formula & space group & system & method & remark & result & expt. \\
\hline
Mo2 Nb2 W1 & #42 & - & PBE & - & V/N 16.7 Å^3/atom & - \\
IrNiSi2 & Pmm2 & Sn substituting for Si (site 4 of 6), 16.7% Sn & MS2 & - & DOS within ~0.4 eV of E$_{F}$ 0.339 states/eV per atom & - \\
Al2 Ga1 In1 O6 & #146 & - & RPBE+D3 & - & m$_{e}$* 0.30 mₑ & - \\
O4 Si1 Zr1 & #216 & - & PW91 & doubtful: it includes the strain energy of another functional's geometry & ΔH$_{f}$ -3.12 eV atom⁻¹ & O4 Si1 Zr1 (zircon, I41/amd): formation enthalpy -2033.4 kJ/mol (298 K) \\
Al1 B1 N2 & #31 & (100) slab, thickness t = 7.1 Å & PBE & - & theoretical E$_{g}$ 2.89 eV & - \\
HfSnSi2O8 & I-4m2 & B substituting for Si (site 1 of 2), 25% B & r2SCAN & - & total spin moment m$_{s}$ of the cell 1 μB; highest spin magnetic moment among all atomic sites 0.154 μB & - \\
LiNbO3-type MgSiO$_{3}$ & - & (11$\bar{2}$0) slab, thickness t = 7.3 Å & PBE & - & E$_{vac}$ − E$_{VBM}$ 6.65 eV & - \\
Cu1 Li1 Pb1 & #194 & (11$\bar{2}$0) slab, thickness t = 9.3 Å & PBE & - & mean nearest-neighbor separation 2.749 Å; vertical distance between the film's topmost and bottommost nuclei 7.527 Å; shortest interatomic distance 2.648 Å & - \\
Ga1 Hf1 Zr1 & #46 & - & PBEsol & - & V/N 19.4 Å^3/atom & - \\
β-KBiS$_{2}$ & - & - & r2SCAN & - & length of lattice vector a 4.127 Å; unit-cell parameter c 22.19 Å & a = 4.129, c = 22.09 Å (293 K, diffraction) \\
As2 Te3 & - & ultrathin sheet & RPBE+D3 & - & E$_{vac}$ − E$_{VBM}$ 4.34 eV & - \\
Br3 Cl3 Cu2 Rb2 & #8 & - & PBEsol & - & length of lattice vector a 12.14 Å; cell length b 6.889 Å; unit-cell parameter c 6.152 Å; mass density 4.160 g cm⁻³; mean nearest-neighbor separation 2.576 Å; β (conventional cell) 91.11 ° & - \\
rock-salt GaAs & #225 & - & GFN1-xTB (tight binding) & - & longitudinal sound velocity v$_{l}$ (polycrystalline) 4.115 km s⁻¹; v$_{t}$ (polycrystal) 2.040 km s⁻¹; Θ$_{D}$ (elastic) 252.8 K & GaAs (F-43m): longitudinal speed of sound 5.24 km/s, transverse speed of sound 3.35 km/s (single crystal, 300 K, piezoelectrically active shear mode), Debye temperature 362 K (273.2 K, calorimetric) \\
C1 N2 V3 & #164 & substitutional B on the C site (B$_\text{C}$), sublattice concentration 1/4 & PBE & - & length of lattice vector a 2.918 Å; unit-cell parameter c 7.236 Å; ⟨d$_{NN}$⟩ (dopant site, 6-fold coordination) 2.096 Å; relative change in mean atomic volume 0.594 % & - \\
B1 Ni2 & #140 & - & PBE & - & DOS within ~0.4 eV of E$_{F}$ 0.640 states/eV per atom & - \\
N3 Ti2 Zr1 & #164 & - & PW91 & - & DOS within ~0.2 eV of E$_{F}$ 0.355 states/eV per atom & - \\
alpha-Al2O3 & R-3c & (0001) surface, 4.4 Å film & PBE & - & E$_{vac}$ − E$_{CBM}$ 2.18 eV & Al2O3 (phase not stated): electron affinity 1.35 eV \\
Ge2 Si3 Sn1 & #156 & (11$\bar{2}$0) slab, H-passivated thin film, t = 6.0 Å & PBEsol & - & E$_{vac}$ − E$_{VBM}$ 4.72 eV & - \\
In1 Te1 & #12 & (110) slab, thickness t = 8.3 Å & HSEsol & - & theoretical E$_{g}$ (direct) 1.317 eV & bulk In1 Te1 (tetragonal TlSe-type, I4/mcm): band gap 0.4 eV (77 K, scanning tunnelling spectroscopy) \\
B2 NiMn & Pm-3m & neutral Mn vacancy, 32-atom cell, Ni-rich & PET-OMat-S (machine-learned potential) & - & energy of formation 1.37 eV & - \\
SnSb2Se2Te2 & R3m & Bi substituting for Te (site 2 of 2), 1 in 8 & PET-MAD-S 1.6 (machine-learned potential) & doubtful: it includes the strain energy of another functional's geometry & substitutional energy 0.56 eV & - \\
C1 N1 Ti1 V1 & #123 & neutral N antisite on the C site (N$_\text{C}$), 32-atom simulation cell, with respect to the elemental phases & r2SCAN & - & energy of formation -1.51 eV & - \\
cubic Li3Bi & Fm-3m & Pb substituting for Li (next to 4 Bi and 4 Li), 1 in 24 & PBE+D3(BJ) & doubtful: it includes the strain energy of another functional's geometry & substitutional energy 2.41 eV & - \\
ε-Ti2N & P42/mnm & (001) surface, 4.5 Å film & r2SCAN & - & γ$_{surf}$ 2.83 J/m2 & - \\